{"formula": "LaLuO3", "sg": "P3m1", "xc": "SevenNet-0+D3(BJ) (machine-learned potential)", "mean atomic volume [A^3/atom]": 14.4}
{"formula": "Ga1 In2 O6 Sc1", "sg": "R3", "xc": "PBE", "mean atomic volume [A^3/atom]": 12.1}
{"formula": "ZrMoO5", "sg": "Pm", "case": "-0.5% biaxial strain in the (010) plane", "xc": "revPBE", "mean atomic volume [A^3/atom]": 14.1}
{"formula": "Co1 Fe7", "sg": "Im-3m", "case": "-3% strain applied along the [110] axis", "xc": "MACE-MPA-0 (machine-learned potential)", "mean atomic volume [A^3/atom]": 11.7}
{"formula": "Ni", "sg": "Fm-3m", "xc": "optB86b-vdW", "mean atomic volume [A^3/atom]": 10.6, "experimental value": "volume 10.94 Å³/atom (293 K, diffraction)"}
{"formula": "In1 Ni2 Tb2", "sg": "P4/mbm", "xc": "PBE", "mean atomic volume [A^3/atom]": 20.2}
{"formula": "HfTi4N5", "sg": "Immm", "xc": "SevenNet-l3i5 (machine-learned potential)", "mean atomic volume [A^3/atom]": 10.1}
{"formula": "Ag6 Cl8 Zn1", "sg": "Fm-3m", "xc": "PBEsol", "mean atomic volume [A^3/atom]": 21.2}
{"formula": "TiNbSi4", "sg": "Amm2", "xc": "r²SCAN", "mean atomic volume [A^3/atom]": 14.5}
{"formula": "C1 La1 O1 Y1", "sg": "R3m", "xc": "PBE", "mean atomic volume [A^3/atom]": 17.4}
{"formula": "ordered Hf0.75Zr0.25O2", "sg": "Amm2", "xc": "BLYP", "mean atomic volume [A^3/atom]": 11.9}
{"formula": "delta-MoN", "sg": "P63mc", "xc": "PBE", "mean atomic volume [A^3/atom]": 10.1, "experimental value": "volume 10.01 Å³/atom (diffraction)"}
{"formula": "Ge1 Ni2 Sc3 Si2", "sg": "Cmcm", "xc": "PBE", "mean atomic volume [A^3/atom]": 16.0}
{"formula": "Al1 Au1 Sn2", "sg": "P-3m1", "xc": "WC", "mean atomic volume [A^3/atom]": 23.1}
{"formula": "GaPO4", "sg": "I-4", "xc": "r²SCAN", "mean atomic volume [A^3/atom]": 14.9, "experimental value": "GaPO4 (P3121): volume 12.60 Å³/atom (173 K, diffraction)"}
{"formula": "O2 Pb1 Se1 Sn1", "sg": "P4/mmm", "xc": "PBE", "mean atomic volume [A^3/atom]": 19.0}
{"formula": "SnGe3Te4", "sg": "Cmmm", "xc": "PBE", "mean atomic volume [A^3/atom]": 28.3}
{"formula": "B2 N1 P1", "sg": "P-6m2", "xc": "GFN1-xTB (tight binding)", "remark": "doubtful: it relaxed to a cell whose proportions differ from the given one's by over 8%", "mean atomic volume [A^3/atom]": 11.7}
{"formula": "Hg5 S3 Se1 Te1", "sg": "R3m", "xc": "PBEsol", "mean atomic volume [A^3/atom]": 27.9}
{"formula": "CuAu-ordered In0.5Ga0.5Sb", "xc": "PET-MAD-S 1.6 (machine-learned potential)", "mean atomic volume [A^3/atom]": 31.9}
{"formula": "La1 Na1 O6 Sn2", "sg": "Fm-3m", "xc": "PET-MAD-S 1.6 (machine-learned potential)", "mean atomic volume [A^3/atom]": 13.1}
{"formula": "Pt2Mo-type VNi2", "sg": "Immm", "case": "+1% uniaxial strain along [100]", "xc": "r²SCAN", "mean atomic volume [A^3/atom]": 11.1, "experimental value": "unstrained VNi2 (Immm): volume 11.57 Å³/atom (diffraction)"}
{"formula": "zinc-blende BP", "xc": "PBE+D3", "mean atomic volume [A^3/atom]": 11.6, "experimental value": "volume 11.77 Å³/atom (diffraction)"}
{"formula": "Au1 Bi1 Sr1", "sg": "P6_3/mmc", "xc": "PET-OMAD-S (machine-learned potential)", "mean atomic volume [A^3/atom]": 28.9, "experimental value": "volume 28.80 Å³/atom (diffraction)"}
{"formula": "wurtzite InN", "sg": "P6_3mc", "xc": "GFN1-xTB (tight binding)", "mean atomic volume [A^3/atom]": 17.4, "experimental value": "volume 15.39 Å³/atom (diffraction)"}
{"formula": "Al4 Mo2 Ni1 Rh1", "sg": "R-3m", "xc": "PBE", "mean atomic volume [A^3/atom]": 14.1}
{"formula": "Ba1 O6 Pb1 Ti2", "sg": "Amm2", "xc": "PBE", "mean atomic volume [A^3/atom]": 13.1}
{"formula": "C15 CaAl2", "sg": "Fd-3m", "case": "at 1.5 GPa", "xc": "PBEsol", "mean atomic volume [A^3/atom]": 20.4, "experimental value": "CaAl2 (Fd-3m) at ambient pressure: volume 21.49 Å³/atom (diffraction)"}
{"formula": "ordered Hf0.5Zr0.5O2", "sg": "Pmmn", "case": "-0.5% strain applied along the [100] axis", "xc": "PBE", "mean atomic volume [A^3/atom]": 11.4}
{"formula": "C6 Pb1 Si5", "sg": "P31m", "xc": "GFN1-xTB (tight binding)", "mean atomic volume [A^3/atom]": 12.0}
{"formula": "Pb1 S1 Se1 Zn1", "sg": "R3m", "xc": "PBEsol", "mean atomic volume [A^3/atom]": 21.9}
{"formula": "TaNb3C4", "sg": "Pmmm", "xc": "MACE-MPA-0 (machine-learned potential)", "mean atomic volume [A^3/atom]": 11.4}